DFT results

According to MACE-MPA-0 (machine-learned potential), antiperovskite CdCNi₃ (Pm3̄m) has an E_f of 0.03 eV atom⁻¹.

At the PET-OMat-S (machine-learned potential) level, TaVCN (Pmn2₁) (SL with (m, n) = (1, 1)) shows an incompressibility of 301 GPa.

At the MACE-MPA-0+D3(BJ) (machine-learned potential) level, tetragonal PbTiO3 (P4mm) shows an E_f of -2.51 eV atom⁻¹. As measured, it has a formation enthalpy of -1198.7 kJ/mol (macedonite, 298.15 K).

According to GGA-PBEsol, CsLuScCAs (P4mm) (SL with (m, n) = (2, 2)) has a calculated VBM–CBM gap of 0.48 eV.

According to GGA-PBEsol, AgNiPdSn (P3m1) has a V/N of 17.9 Å^3/atom.

At the GFN1-xTB (tight binding) level, TiMoSe₂S₂ (P6̄m2) (SL with (m, n) = (2, 2)) (remark: doubtful: it relaxed to a cell whose proportions differ from the given one's by over 8%) shows a V/N of 18.6 Å^3/atom.

At the PBE+D3(BJ) level, a two-dimensional structure of InPN₂ (two monolayers stacked with a 180° twist, nitrogen over hollow sites) (remark: doubtful) shows a work function of 4.16 eV.

According to DFT-LDA, a two-dimensional structure of InS (bilayer, parallel stacking, S over S) has an electron affinity χ of 5.06 eV.

At the WC level, Ta₂AsP (Cm) (remark: doubtful: it includes the strain energy of another functional's geometry) shows an E_f of -0.78 eV atom⁻¹.

At the GGA-PBE level, CsSnClIBr (P4/mmm) (SL with (m, n) = (1, 1)) shows an E_f of -1.27 eV atom⁻¹.

According to DFT-LDA, wurtzite HgSe (P63mc) has a V/N of 28.2 Å^3/atom. In the lab, HgSe (F-43m) shows a volume of 27.98 Å³/atom (diffraction).

At the GGA-PBE level, Li2MgAg (Pmma) (2 + 2 superlattice) shows a V/N of 18.0 Å^3/atom.

At the DFT-LDA level, a two-dimensional structure of WSeTe (two monolayers stacked with a 180° twist, tellurium over hollow sites) shows a calculated minimum direct band gap of 0.854 eV.

According to PET-OMat-S (machine-learned potential), ZrSnSe₄ (Cmmm) has a highest Γ-point phonon frequency of the simulation cell of 221.4 1/cm.

At the revPBE+D3(BJ) level, a sheet of Al2SeS (remark: doubtful) shows an electron affinity χ of 3.89 eV.

According to MACE-MPA-0 (machine-learned potential), MnFeS2O8 (C2/m) (1 + 1 superlattice) has an elastic Debye temperature θD of 421.8 K.

According to HSE06@PBE, In₂AlGaO₆ (P6̄m2) (SL with (m, n) = (1, 1)) has a calculated VBM–CBM gap of 3.45 eV.

According to HSE06@PBE, a two-dimensional structure of BiSbSTe₂ (bilayer, parallel stacking, Te over Te) has a calculated minimum direct band gap of 1.189 eV.

According to PBE+D3(BJ), a two-dimensional structure of In₂SeS has a calculated VBM–CBM gap of 1.72 eV.

According to WC, TaW3 (R-3m) has a density of electronic states g(E) within roughly 0.4 eV on either side of the Fermi level of 0.405 states/eV per atom.

At the HSEsol level, a sheet of InScSTe2 shows a calculated VBM–CBM gap of 0.73 eV.

According to PBE+D3(BJ), a two-dimensional structure of ScBiSe₂Te (180°-twisted bilayer with Te directly above non-interfacial Se) has a lattice constant a of 4.042 Å, an avg. NN distance rNN of 2.825 Å, an out-of-plane distance between the outermost atoms of 16.59 Å and a vertical separation of the two layer centers of 9.811 Å.

At the GGA-PBE level, Cd2MgZnSeTe3 (Pmm2) (2 + 2 superlattice) shows an average distance d_avg from Mg to the 4 nearest atoms of 2.760 Å.

According to optB88-vdW, ZrWSSe₃ (P3m1) (SL with (m, n) = (4, 4)) (remark: doubtful: it includes the strain energy of another functional's geometry) has an E_f of -0.93 eV atom⁻¹.